compound & symmetry & system & experiment & method & remark & result \\
\hline
CaF2-type CoSi₂ & - & at 3 GPa & - & PW91 & - & electronic density of states near the Fermi level (within about 0.2 eV) 0.344 states/eV per atom; average vF 7.487 10⁵ m/s \\
HfTiTa₂N₄ & P2/m & - & - & SevenNet-l3i5 (machine-learned potential) & - & V/N 10.8 A^3/atom \\
CsBa₂Br₅ & I4/mcm & - & - & HSE06@PBE & - & computed E_gap 5.55 eV \\
GeSe & - & two-dimensional structure, isotropic in-plane strain of -1% & - & DFT-PBEsol & - & lowest zone-centre optic mode frequency (negative when imaginary) 70.26 1/cm \\
La2ScAlO6 & P4/mmm & - & - & MACE-MPA-0 (machine-learned potential) & - & V/N 12.3 A^3/atom \\
cubic BaF₂ & - & - & smallest direct gap 11.0 eV (fluorite, single crystal, Γ15-Γ1 interband transition, above exciton peak, reflection spectra) & GW (G0W0@PBE) & - & computed smallest direct gap 9.538 eV \\
In₄GaAlN₆ & Cm & [001] axis strained uniaxially by -1% & - & DFT-PBEsol & - & strain energy 0.735 meV atom⁻¹; uniaxial tensile stress (negative in compression) -1.651 GPa \\
K₃LiCr₂O₈ & P-3m1 & - & - & PET-OMat-S+D3(BJ) (machine-learned potential) & - & V/N 14.8 A^3/atom \\
β-PbO2 & P42/mnm & +1.6% uniaxial strain along [110] & - & DFT-PBE & - & strain energy 1.853 meV atom⁻¹; uniaxial tensile stress (negative in compression) 2.659 GPa \\
Mo₂Se₃Te & P3m1 & -1% (0001) biaxial strain & Mo2Se3Te (alloy, P63/mmc): optical gap 1.42 eV (1 layer, photoluminescence peak) & PBE+D3(BJ) & - & computed smallest direct gap 1.226 eV \\
LaFe₂AsN & Cmcm & +1% (100) biaxial strain & - & DFT-PBEsol & - & V/N 14.1 A^3/atom \\
Na₂CoGaO₄ & C2/m & - & - & DFT-PBEsol & doubtful & effective mass of electrons 1.70 m0 \\